TaNbS8 in P422, selenium on the sulfur site (Se_S), 12.5% Se doping by WC => density of states within about 0.4 eV of the Fermi level 0.249 states/eV per atom
Co2NiCu2 in Immm, (001) surface, 6.2 Å film by r2SCAN meta-GGA => theoretical band gap 0.00 eV
MnP2SnS6 in C2, free-standing 2D crystal, 1-layer slab by DFT-LDA => net moment 0.50 μB/atom
GdY2Fe9 in R3m by SevenNet-l3i5 (machine-learned potential) => bulk modulus 100 GPa
GeO2 in P43212, (100)-oriented surface, 7.5 Å thick layer by vdW-DF-cx => electron affinity 5.25 eV
omega-phase Hf, (0001)-oriented surface, 13.1 Å thick layer by DFT-LDA => surface energy 1.94 J/m2
InGa4As5 in Imm2, (100)-oriented surface, 6.2 Å thick layer by WC => theoretical smallest direct gap 0.637 eV; vs experimental value: Ga0.8In0.2As (alloy, F-43m): band gap = 1.13 eV (film, 300 K, direct, epitaxial single crystal on (100) GaAs, n = 1e17 to 1e18 cm-3, electroreflectance)
In3Ga2AlP6 in P3m1, neutral Ga-on-In antisite (site 3 of 3), 36-atom cell, from the pure elements by DFT (PBE) => defect formation energy -0.47 eV
TaWO4 in I41md, (110)-oriented surface, 7.4 Å thick layer by DFT (PBEsol) => density of states within about 0.2 eV of the Fermi level 0.233 states/eV per atom
Tl4In3GaSe8 in P-42m by r2SCAN meta-GGA => density 6.821 g/cm³, mean distance to the nearest neighbour 2.761 Å, lattice constant a 8.171 Å, lattice constant c 6.795 Å, mean distance from In to its 4 nearest neighbours 2.619 Å, mean distance from Ga to its 4 nearest neighbours 2.456 Å
GeSiO4 in P2/c, (001)-oriented surface, 9.3 Å thick layer by RPBE => electron affinity 4.13 eV
SnSi2Ge3 in P3m1, (11-20)-oriented surface, 6.0 Å layer with hydrogen surface passivation by DFT-LDA => distance between the film's outermost nuclei other than H 4.288 Å, shortest distance between two atoms other than H 2.367 Å
Ta, (001) thin film, ~13 Å thick by DFT (PBEsol) => work function 3.92 eV
Re2C in P63/mmc, (10-10)-oriented surface, 9.9 Å thick layer by DFT (PBE) => surface energy 3.56 J/m2
ScGaAl2N4 in Pm by HSE06 hybrid DFT => theoretical widest gap near the Fermi level 4.519 eV, theoretical gap between filled and empty levels 4.519 eV
Sn3SiGeC3 in R3m by DFT (PBE) => energy of formation 0.68 eV/atom
Bi2Sb2SeTe5 in Cm by r2SCAN+D3(BJ) => theoretical widest gap near the Fermi level 0.426 eV, theoretical gap between filled and empty levels 0.426 eV
In2GaP2Sb in P3m1, neutral indium vacancy (V_In) (next to 1 P and 3 Sb), pure-element reservoirs, 24-atom supercell by PBEsol+D3(BJ) (remark: doubtful: it includes the strain energy of another functional's geometry) => defect formation energy 1.41 eV
Rb2PdTe2 in Immm, (100)-oriented surface, 6.0 Å thick layer by optB88-vdW (remark: doubtful: it includes the strain energy of another functional's geometry) => surface energy 0.58 J/m2
Mg2Co in P6222 by DFT (PBEsol) => net moment 0.33 μB/atom
InS in P63/mmc, sheet, 3 layers by r2SCAN+D3(BJ) => ionization energy 6.22 eV
C54-TiSi2, (010)-oriented surface, 10.2 Å thick layer by DFT-LDA => mean distance to the nearest neighbour 2.488 Å, distance between the film's outermost nuclei 9.195 Å, shortest distance between two atoms 2.466 Å
Sc3In2AlN6 in Cm, neutral N vacancy (next to 4 In and 2 Sc), 36-atom cell by DFT (PBEsol) => mean outward shift of the defect site's first shell of neighbours -0.001 Å, largest shift of a host atom 0.099 Å
In5As3Sb2 in I-4m2 by r2SCAN meta-GGA => theoretical band gap 0.00 eV; vs experimental value: InAs0.6Sb0.4 (random alloy without CuPt ordering, F-43m): band gap = 0.12 eV (film, 13 K, photoluminescence)